First-principles data

calcium cyanamide (#166), +3% uniaxial strain along [0001]; HSE06@PBE; calculated bandgap energy 5.00 eV
zinc blende ZnSe (#216), -1% biaxial strain in the (111) plane; PBEsol; arithmetic mean of the Voigt and Reuss shear moduli 28.69 GPa; Young's modulus (Voigt–Reuss–Hill average) 75.73 GPa; strain energy 2.321 meV atom⁻¹; polycrystalline Poisson's ratio ν (Hill average) 0.320; vL (polycrystal) 4.458 km/s; vs expt.: unstrained ZnSe (F-43m): shear modulus = 29 GPa (polycrystal, 298 K), Young's modulus = 75.4 GPa (polycrystal, ultrasonic pulse-echo overlap), Poisson's ratio = 0.28 (polycrystal, CVD), longitudinal speed of sound = 4.58 km/s
wurtzite InN (P63mc); PBEsol; elastic stiffness c44 48.16 GPa; polycrystalline Poisson's ratio ν (Hill average) 0.324; hardness (Vickers, empirical estimate) 8.184 GPa; vL (polycrystal) 5.477 km/s; aggregate shear-wave velocity VS 2.793 km/s; Debye temperature ΘD from the average sound velocity 374.5 K; vs expt.: Vickers hardness = 11.2 GPa, Debye temperature = 660 K (298 K); InN (P63mc): C44 = 55 GPa (film, grazing-incidence inelastic x-ray scattering)
Al2CuRu (#123); r2SCAN; direction-averaged ρλ 12.13 10⁻¹⁶ Ω m²; ρ0λ within the basal plane 11.81 10⁻¹⁶ Ω m²; (ρλ)_c 12.80 10⁻¹⁶ Ω m²; polycrystalline Poisson's ratio ν (Hill average) 0.263; vL (polycrystal) 6.624 km/s; aggregate shear-wave velocity VS 3.755 km/s
zinc-blende GaP (F-43m), -1.5% biaxial strain in the (001) plane; PBE; average electron effective mass 0.32 m_e; vs expt.: unstrained GaP (zincblende, F-43m): electron mass = 0.35 m_e
Sc4SN3 (Pm-3m); PBEsol; formation energy -1.83 eV/atom
cubic aluminum arsenide, -2% biaxial strain in the (111) plane; PET-MAD-S 1.6+D3(BJ) (machine-learned potential); strain energy 9.102 meV atom⁻¹; ⟨σ∥⟩ (tension positive) -3.347 GPa
rutile SnO2 (P42/mnm); PBE+SOC; harmonic average of the effective mass of holes over crystal directions 1.427 m_e